DFT results

r2SCAN gives tetragonal CaGa2Ni4 in P42/mnm a density of 7.01 g/cm³, an energy above competing phases of 54 meV/atom, a cohesive energy of 4.11 eV/atom and a states at Fermi level of 0.58 per eV per atom.
r2SCAN gives hexagonal BMg2N3Zn in P63/mmc a density of 3.28 g/cm³, an energy above competing phases of 6 meV/atom and a cohesive energy of 4.50 eV/atom.
r²SCAN+rVV10 predicts that NaSnN in P63mc has a net magnetic moment of 0.00 μB per atom.
r2SCAN gives the (111) surface of Nd2Rh4In3 in Cmce a surface energy of 1.33 J/m².
r2SCAN predicts that a dilute solid solution of selenium in cubic Hf3N4Sc in Pm-3m has a heat of solution of Se on N's site of 1.48 eV, a heat of solution of Se on N's site at saturation of 4.09 eV and a change of volume by one atom of Se on N's site of 15.3 Å³.
HSE06 predicts that monoclinic In7O32RuV8 in C2/m (remark: the magnetic order is undecided) has a net magnetic moment of 0.02 μB per atom.
RPBE predicts that the (212) face of orthorhombic CaCuIn3 in Pnma (remark: relaxed again to a volume 8% larger than its try's) has an adsorption energy of H by RPBE of -0.07 eV.
r2SCAN predicts that orthorhombic IrYZn2 in Cmcm has a shear modulus of 31 GPa and a Young's modulus of 83 GPa.
r²SCAN+rVV10 predicts that CdSbO2F in P21/m has a net magnetic moment of 0.00 μB per atom.
r2SCAN predicts that the (101) face of tetragonal Ba3SiO5 (tribarium silicate) in I4/mcm has a surface energy of 0.80 J/m².
r2SCAN gives cubic NTi4 in Pm-3m a shear modulus of 89 GPa and a Young's modulus of 226 GPa.
r²SCAN+D4 gives trigonal C2Y3 in P-3m1 a net magnetic moment of 0.00 μB per atom.
r²SCANh predicts that La17Bi6ScO36 in P1 has a computed band gap of 3.80 eV.
r²SCAN+U, scaled to measurement gives double perovskite GeLa2MgO6 an energy of Mn²⁺'s emission from r2SCAN+U of 1.66 eV.
r²SCAN+rVV10 gives monoclinic O10U2Y3 in C2/m (remark: the magnetic order is undecided) a net magnetic moment of 0.07 μB per atom.
r²SCAN+rVV10 predicts that triclinic AsCdGePSn in P1 has a density of 5.72 g/cm³, an energy above competing phases of 82 meV/atom and a cohesive energy of 3.15 eV/atom.
r2SCAN gives Mg2TeO5 in C2/c a volume of 11.0 Å³ per atom.
HSE06 predicts that triclinic ordered GaSe0.5S2.5 in P1 has a computed least direct gap of 2.19 eV.
r2SCAN predicts that the (100) face of orthorhombic GaPtZr in Pnma has a surface energy of 1.73 J/m².
As measured, ScIn3 (Pm-3m) has a volume of 22.18 Å³/atom (diffraction). r²SCAN+rVV10 predicts that AuCu3-type ScIn3 in Pm-3m has a volume of 22.3 Å³ per atom.
r2SCAN predicts that the (110) surface of Sc2TeO6 in P42/mnm has an ionization potential of 7.61 eV.
r²SCAN+rVV10 predicts that Cu3PSe4 in Pmn21 has a shear modulus of 31 GPa and a Young's modulus of 83 GPa.
r2SCAN gives the (211) surface of YHf3O in Pm-3m a surface energy of 1.40 J/m².
HSE06 predicts that cubic InPm2Te in Fm-3m (remark: 4f levels left out) has a computed band gap of 0.00 eV.